PET-OMAD-S (machine-learned potential) predicts that antifluorite K2Se has a Poisson's ratio (Hill average) of 0.292, a longitudinal speed of sound in a polycrystal of 3.337 km/s, a transverse speed of sound in a polycrystal of 1.807 km/s and an elastic Debye temperature of 180.6 K.
PBEsol gives K2Te (Fm-3m) (at 1.5 GPa) a Poisson's ratio (Hill average) of 0.358, a longitudinal speed of sound in a polycrystal of 3.281 km/s, a transverse speed of sound in a polycrystal of 1.545 km/s and an elastic Debye temperature of 150.9 K.
Experiment gives KF (Fm-3m) a Poisson's ratio of 0.275 (NaCl structure, polycrystal, 298 K, Voigt-Reuss-Hill average of single-crystal constants, from single-crystal elastic constants), a longitudinal speed of sound of 4.64 km/s (at 298 K), a transverse speed of sound of 2.587 km/s (298 K) and a Debye temperature of 336 K (calorimetric, low-temperature limit). PBEsol gives carobbiite (KF) a Poisson's ratio (Hill average) of 0.272, a longitudinal speed of sound in a polycrystal of 4.754 km/s, a transverse speed of sound in a polycrystal of 2.659 km/s and an elastic Debye temperature of 333.0 K.
Experiment gives NaCl (Fm-3m) a Poisson's ratio of 0.249 (NaCl type, polycrystal, Voigt average from single-crystal elastic constants), a longitudinal speed of sound of 4.549 km/s (halite), a transverse speed of sound of 2.59 km/s (halite, isotropic polycrystalline average) and a Debye temperature of 281 K (298 K, calorimetric, room temperature fit). PBEsol predicts that rock-salt NaCl (Fm-3m) has a Poisson's ratio (Hill average) of 0.254, a longitudinal speed of sound in a polycrystal of 4.574 km/s, a transverse speed of sound in a polycrystal of 2.626 km/s and an elastic Debye temperature of 310.0 K.
PBEsol gives W7Ta (Im-3m) a Poisson's ratio (Hill average) of 0.288, a longitudinal speed of sound in a polycrystal of 5.178 km/s, a transverse speed of sound in a polycrystal of 2.823 km/s and an elastic Debye temperature of 373.0 K.
When CdSe (P63mc) is measured, the Poisson's ratio is 0.38 (polycrystal, 295 K, from pulse-echo speeds of sound), the longitudinal speed of sound is 3.68 km/s (polycrystal, 295 K, ultrasonic pulse-echo), the transverse speed of sound is 1.59 km/s and the Debye temperature is 180 K. PBEsol gives zincblende CdSe (F-43m) a Poisson's ratio (Hill average) of 0.365, a longitudinal speed of sound in a polycrystal of 3.610 km/s, a transverse speed of sound in a polycrystal of 1.667 km/s and an elastic Debye temperature of 183.6 K.
LDA predicts that KH (Fm-3m) has a Poisson's ratio (Hill average) of 0.211, a longitudinal speed of sound in a polycrystal of 4.597 km/s, a transverse speed of sound in a polycrystal of 2.783 km/s and an elastic Debye temperature of 334.8 K.
PBEsol predicts that ScNi2 (Fd-3m) has a Poisson's ratio (Hill average) of 0.309, a longitudinal speed of sound in a polycrystal of 6.046 km/s, a transverse speed of sound in a polycrystal of 3.176 km/s and an elastic Debye temperature of 447.8 K.